Computed values

Formula  Symmetry  Functional  Calculated E_g [eV]  observed
CuIn5S8 thiospinel  -  DD-r2SCANH with spin-orbit coupling  1.3  CuIn5S8 (alloy, Fd-3m): band gap 1.5 eV (optical gap)
LiBiSi2O6  No. 15  HSE  5.1  -